DFT results

compound, space group, observed, method, formation energy [eV/atom]
La₃Cu₂Ge₃, "Cmcm, no. 63", -, r2SCAN, -0.7
BaSrV₄N₈, "P3̄1m, no. 162", -, r2SCAN, -1.2
Ba5Al5Ge, P-6m2, -, r2SCAN, -0.4
TiRuZn, "I4mm, no. 107", -, r2SCAN, -0.5
Ba₂Zn₄GaSn₃, "P4̄m2, no. 115", -, r2SCAN, -0.5
Y₄MgAg₃, "Pmmm, no. 47", -, r2SCAN, -0.3
MgIr₅Al₄, "P4/mmm, no. 123", -, r2SCAN, -1.0
Sr2TcH6, Fm-3m, -, r2SCAN, -0.5
CaMgAg₂Ga₂, "P3̄m1, no. 164", -, r2SCAN, -0.3
MgAgZn, Immm, -, r2SCAN, -0.1
PuTaO₆, "C2/m, no. 12", -, r²SCAN+U, -2.5
TaNi₁₄Al, "P4/mmm, no. 123", -, r2SCAN, -0.2
MnCoPtGa, "F4̄3m, no. 216", -, r2SCAN, -0.5
SmTbS₃, "Pnma, no. 62", -, r2SCAN, -2.4
Ba₂CrCl₆, "P2₁/c, no. 14", -, r²SCAN+U+rVV10, -2.4
Y₄SnBi₂, "I4̄2d, no. 122", -, r²SCAN+rVV10, -1.0
CsRbMgSn, "Amm2, no. 38", -, r2SCAN, -0.2
Nb₂VRu₅B₂, "P4/mbm, no. 127", -, r2SCAN, -0.6
Fr₃Br₂F, "Cmcm, no. 63", -, r²SCAN+rVV10, -2.2
Sc₂IrGe₃, "Cm, no. 8", -, r2SCAN, -0.7
K₂TlVO₄, "Pmmn, no. 59", -, r2SCAN, -2.1
TlAgSe, "Pnma, no. 62", "formation enthalpy = -74.3 kJ/mol, or -0.2567 eV/atom (298 K, EMF)", r2SCAN, -0.3
Ni₁₄CuAs, "Amm2, no. 38", -, r2SCAN, 0.0
ScMn₆Ga₆, "Imm2, no. 44", -, r2SCAN, -0.3